Q: What does r²SCAN give for CuAl6 (I4/mmm) (-2.25% biaxial strain in the (001) plane)?
A: The volume is 14.8 Å³/atom.

Task: estimate the r²SCAN result for Ni2CuAl5 (Imm2).
Answer: volume 13.1 Å³/atom

Q: What does GGA-PBEsol give for ordered Ge0.5Si3.5C (R3m)?
A: The volume is 16.2 Å³/atom.

Q: What does GGA-PBEsol give for ordered Cd0.125Zn0.875O (P3m1)?
A: The volume is 12.3 Å³/atom.

Task: estimate the r²SCAN result for Mg4S2SeTe (P4/mmm).
Answer: volume 20.6 Å³/atom

Task: estimate the r²SCAN result for Ni8Li (I4/mmm).
Answer: volume 10.6 Å³/atom

When unstrained La3InN (Pm-3m) is measured, the volume is 26.96 Å³/atom (diffraction).
Task: estimate the PET-OMat-S (machine-learned potential) result for antiperovskite La3InN (+1.5% (001) biaxial strain).
Answer: volume 27.8 Å³/atom

Task: estimate the GGA-PBEsol result for ScTaZn4 (P63mc).
Answer: volume 15.2 Å³/atom